According to EAM (force field), full-Heusler Co2FeAl has a volume of 12.2 Å³ per atom. According to GFN1-xTB (tight binding), GeSi7C7Sn (P3m1) (-1% uniaxial strain along [0001]) has a volume of 12.5 Å³ per atom. At the MACE-MPA-0 (machine-learned potential) level, Ga2O3 (R-3) shows a volume of 10.5 Å³ per atom. When Ga2O3 (C2/m) is measured, the volume is 10.44 Å³/atom (273 K, diffraction). At the PBEsol level, ordered Zn0.5Cd0.5O (#123) (+3.6% biaxial strain in the (100) plane) shows a volume of 11.9 Å³ per atom. According to PET-OMat-S (machine-learned potential), PtNi3Si4 (R3) (-1.5% biaxial strain in the (0001) plane) has a volume of 12.2 Å³ per atom. At the CHGNet 0.3.0 (machine-learned potential) level, hafnium tantalum titanium oxide (HfTaTi2O8) (#47) (+1% biaxial strain in the (001) plane) shows a volume of 11.8 Å³ per atom. At the LDA level, ordered ZnSe0.75Te0.25 (#8) (+2% uniaxial strain along [010]) shows a volume of 23.3 Å³ per atom. At the PBE level, sodium indium bromide (NaInBr4) (#166) shows a volume of 30.5 Å³ per atom. As measured, NaInBr4 (P212121) has a volume of 32.80 Å³/atom (diffraction). According to AM05, silver indium antimonide (AgInSb2) (#12) has a volume of 24.7 Å³ per atom. At the PBE level, In4NPAs2 (#8) shows a volume of 24.9 Å³ per atom. According to PBE+D3(BJ), ordered W0.75Mo0.25S2 (#187) (+1.5% biaxial strain in the (0001) plane) has a volume of 17.8 Å³ per atom. At the rigid-ion Morse (force field) level, BaSrTi2O6 (Amm2) (+0.5% biaxial strain in the (010) plane) (remark: doubtful) shows a volume of 12.5 Å³ per atom.